Computed values

PBE+D3(BJ) gives MoW3Se8 in No. 25 (+1% biaxial strain in the (010) plane) a volume of 20 Å³ per atom.
CHGNet 0.3.0 (machine-learned potential) gives AlAgCo in No. 156 (+1.6% biaxial strain in the (0001) plane) a volume of 15 Å³ per atom.
rigid-ion Morse (force field) gives lithium strontium orthosilicate in No. 152 a volume of 12 Å³ per atom.
PET-OMAD-S (machine-learned potential) predicts that TiHfSrBaO6 in No. 47 (+2% biaxial strain in the (100) plane) has a volume of 13 Å³ per atom.
CHGNet 0.3.0 (machine-learned potential) gives WZrC in No. 156 (-0.75% biaxial strain in the (11-20) plane) a volume of 14 Å³ per atom.
PET-OMat-S (machine-learned potential) gives AlInCu2Fe2 in No. 187 a volume of 14 Å³ per atom.
PBE+rVV10L predicts that YAlInN3 in P3m1 has a volume of 12 Å³ per atom.
LDA gives Cu2Au in No. 164 a volume of 13 Å³ per atom.
MACE-MPA-0 (machine-learned potential) gives Fe3P2O10 in No. 12 (+1% uniaxial strain along [100]) a volume of 12 Å³ per atom.
MACE-MPA-0 (machine-learned potential) predicts that PdWGe in No. 189 has a volume of 15 Å³ per atom.
MACE-MPA-0 (machine-learned potential) predicts that HfCrO5 in Pm (remark: doubtful: it relaxed to a cell whose proportions differ from the given one's by over 8%) has a volume of 13 Å³ per atom.
PBEsol predicts that Ge2SnSiO8 in No. 1 (-1.5% biaxial strain in the (001) plane) has a volume of 17 Å³ per atom.
PBEsol gives Al2Ga3Sb5 in No. 44 a volume of 29 Å³ per atom.
MACE-MPA-0 (machine-learned potential) gives Zn5CdO6 in No. 157 a volume of 13 Å³ per atom.
PBE predicts that Ti3HfCP3 in R3m (-1.5% uniaxial strain along [0001]) has a volume of 15 Å³ per atom.
rev-vdW-DF2 predicts that ReZrS2Te2 in No. 187 (at 1.5 GPa) has a volume of 22 Å³ per atom.
LDA predicts that CdSn5O6 in Pmm2 (-1.5% biaxial strain in the (001) plane) has a volume of 16 Å³ per atom.
MACE-MPA-0 (machine-learned potential) gives Al2PAs in No. 115 (+2% uniaxial strain along [110]) a volume of 22 Å³ per atom.
PBE gives AlGa2P2As in No. 156 (-1.2% biaxial strain in the (0001) plane) a volume of 21 Å³ per atom.
PET-OMat-S (machine-learned potential) gives WN in P63mc a volume of 10 Å³ per atom. In experiments on WN (P-6m2), the volume is 10.23 Å³/atom (diffraction).
PBE gives In2AlAs2Sb in Imm2 (-1.2% biaxial strain in the (010) plane) a volume of 29 Å³ per atom.
PBE gives Ta2CaSrO6 in No. 38 a volume of 12 Å³ per atom.
r2SCAN predicts that chromium(III) fluoride in No. 167 has a volume of 11 Å³ per atom.
EAM (force field) predicts that NiCo in No. 166 (remark: doubtful: it relaxed to a cell whose proportions differ from the given one's by over 8%) has a volume of 11 Å³ per atom.
PBE gives ZnCdS2 in No. 115 (+0.5% biaxial strain in the (110) plane) a volume of 23 Å³ per atom.
PET-OMat-S+D3(BJ) (machine-learned potential) predicts that scandium niobate in No. 115 has a volume of 11 Å³ per atom.
PBEsol gives PdCo3Si8 in No. 12 a volume of 13 Å³ per atom.
rigid-ion Morse (force field) gives geikielite (magnesium titanate) in No. 148 (+1% biaxial strain in the (0001) plane) a volume of 11 Å³ per atom. Experimentally, unstrained MgTiO3 (R-3) has a volume of 10.25 Å³/atom (diffraction).
PET-OMat-S+D3(BJ) (machine-learned potential) predicts that cadmium chloride in No. 166 (+2% uniaxial strain along [11-20]) has a volume of 25 Å³ per atom. As measured, unstrained CdCl2 (R-3m) has a volume of 24.94 Å³/atom (diffraction).
SevenNet-0 (machine-learned potential) gives NiCoSi4 in No. 123 (-1.5% biaxial strain in the (001) plane) a volume of 13 Å³ per atom.
r2SCAN predicts that GeSi3 in P21/m (at 4.5 GPa) has a volume of 20 Å³ per atom.
LDA gives simple cubic tin a volume of 27 Å³ per atom. Measurements on Sn (I41/amd) find a volume of 27.05 Å³/atom (diffraction).